First-principles data

compound  space group  case  theory  remark  calculated E_gap [eV]  measured
PuO  No. 166  [11̄00] axis strained uniaxially by +1.6%  DFT-HSE06  doubtful: the cells may be in different spin or electronic states, so their differences needn't come from the stated change  0.00  -
Hf₅Zn₂Al  No. 139  lattice parameters set to Ti₅Zn₂Al values  DFT-r2SCAN  -  0.00  -
tantalum ditelluride  No. 205  -  HSE06+D3(BJ)  -  0.00  TaTe2 (C2/m): band gap = 0 eV (metallic, no gap)
RuIrO₄  No. 65  [010] axis strained by +3%, remaining dimensions unchanged  DFT-PBEsol  -  0.00  -
Ti₃Co₄Pt  No. 166  -  DFT-HSE06  -  0.00  -
W₃Au  No. 223  [111] axis strained by +1.6%, remaining dimensions unchanged  r²SCAN+SOC  -  0.00  -
AlMnPd₆  No. 123  -  DFT-HSE06  -  0.00  -
Fe₃Pt₅CoNi  No. 6  -  WC  -  0.00  -
InGa6As7  R3m  -2.4% biaxial strain in the (0001) plane, other dimensions held  DFT-PBEsol  -  0.15  -
Cu2PbAs2  I-42d  -  OFR2  -  0.00  -
Nb3MoRu2  P4/mmm  +1.5% uniaxial strain along [001], other dimensions held  revTPSS  -  0.00  -
In4Al3P4Sb3  R3m  -  DFT-HSE06  -  0.25  -